Calculated properties

r²SCAN+U run on LiNiFeV2O8 (Cm) finished: formation energy = -2.09 eV atom⁻¹
r2SCAN run on hexagonal NbMoBe₄C₄ (No. 194) finished: formation energy = -0.29 eV atom⁻¹
r²SCAN+U+rVV10 run on tetragonal Tl₂NiMnCl₆ (No. 123) finished: formation energy = -1.27 eV atom⁻¹
PBE run on monoclinic NdSBr (No. 14) finished: formation energy = -2.02 eV atom⁻¹
r2SCAN run on tetragonal Ca₂Cu₃O₄Cl₂ (No. 139) finished: formation energy = -1.73 eV atom⁻¹
r²SCAN+rVV10 run on orthorhombic BaBiO₂Br (No. 65) finished: formation energy = -2.16 eV atom⁻¹
r2SCAN run on orthorhombic LaPd (No. 62) finished: formation energy = -0.84 eV atom⁻¹ [measured: LaPd (Cmcm): formation enthalpy = -150 kJ/mol (298 K, high temperature calorimetry)]
r2SCAN run on orthorhombic V₄IrPtB₄ (No. 47) finished: formation energy = -0.73 eV atom⁻¹
r²SCAN+D4 run on monoclinic PNH₃Cl₃ (No. 11), without spin polarization finished: formation energy = -0.59 eV atom⁻¹
r2SCAN run on C15 ScIr2 (Fd-3m) finished: formation energy = -0.81 eV atom⁻¹ [measured: formation enthalpy = -199 kJ/mol (by direct synthesis calorimetry)]
r²SCAN+rVV10 run on orthorhombic Sr₃CeS₇ (No. 44) finished: formation energy = -1.92 eV atom⁻¹
PBE run on LuReO2N2 (Cmcm) finished: formation energy = -1.45 eV atom⁻¹
PBE run on orthorhombic Ti₃Mn₄Os₂Si₃ (No. 44) finished: formation energy = -0.52 eV atom⁻¹
r2SCAN run on orthorhombic SrCr₂S₄ (No. 74) finished: formation energy = -1.36 eV atom⁻¹
r2SCAN run on tetragonal K₂AgCuF₆ (No. 127) finished: formation energy = -2.22 eV atom⁻¹
r2SCAN run on orthorhombic Cu₃FeSnS₅ (No. 21) finished: formation energy = -0.46 eV atom⁻¹
r2SCAN run on hexagonal Th₇Os₃ (No. 186) finished: formation energy = -0.35 eV atom⁻¹
PBE run on orthorhombic Li₂ScCu₂Al (No. 38), without spin polarization finished: formation energy = -0.23 eV atom⁻¹
HSE06 run on trigonal Sr₃CdTa₈O₂₄ (No. 162) finished: formation energy = -2.97 eV atom⁻¹
r2SCAN run on monoclinic Sr₂HfReO₆ (No. 14) finished: formation energy = -2.98 eV atom⁻¹
r2SCAN run on orthorhombic sodium iron trifluoride (No. 63) finished: formation energy = -2.61 eV atom⁻¹
r²SCAN+rVV10 run on monoclinic NaLiCaCl₄ (No. 9) finished: formation energy = -2.39 eV atom⁻¹
r²SCAN+U run on tetragonal KNiCoF₆ (No. 99) finished: formation energy = -2.41 eV atom⁻¹
r2SCAN run on monoclinic Li₂Cu(CN)₃ (No. 8) finished: formation energy = -0.13 eV atom⁻¹
PBE run on orthorhombic CsTlSe (No. 62) finished: formation energy = -0.78 eV atom⁻¹
HSE06 run on tetragonal LTB (No. 110) finished: formation energy = -2.53 eV atom⁻¹ [measured: formation enthalpy = -3390 kJ/mol (298.15 K, National Bureau of Standards selected thermochemical value)]
r2SCAN run on orthorhombic La₃Au₄Ge₄ (No. 71) finished: formation energy = -0.83 eV atom⁻¹
r²SCAN+U run on triclinic CoV₃O₆ (No. 1) finished: formation energy = -2.26 eV atom⁻¹
r2SCAN run on tetragonal CsSr₂ReO₆ (No. 85) finished: formation energy = -2.47 eV atom⁻¹
r²SCAN+rVV10 run on CsOH·4H2O (Cm) finished: formation energy = -1.16 eV atom⁻¹
r2SCAN run on rhombohedral Fe₃RhO₆ (No. 146) finished: formation energy = -1.47 eV atom⁻¹
r2SCAN run on ZrCrB4 (Cmmm) finished: formation energy = -0.72 eV atom⁻¹